compound	space group	experimental value	functional	mean atomic volume [Å³/atom]
Co₃Pd₄	I4/mmm, tetragonal	-	r²SCAN	13.3
Bi₆MoO₁₂	R3̄, rhombohedral	-	r²SCAN+rVV10	15.1
MnGa35N36	Cm	-	r²SCAN	11.4
MgSb₂O₆ (magnesium antimonate)	P3̄1m, trigonal	MgSb2O6 (P42/mnm): volume = 10.97 Å³/atom (diffraction)	r²SCAN	11.7
W₇TeO₂₄	P1, triclinic	-	r²SCAN	13.0
TiFeGe	P6̄2m, hexagonal	-	r²SCAN	14.1
Sr₇CaMnTi₇O₂₄	R3m, rhombohedral	-	r²SCAN+U+rVV10	11.7
TiSn₇O₁₆	Pmmm, orthorhombic	-	r²SCAN+rVV10	11.8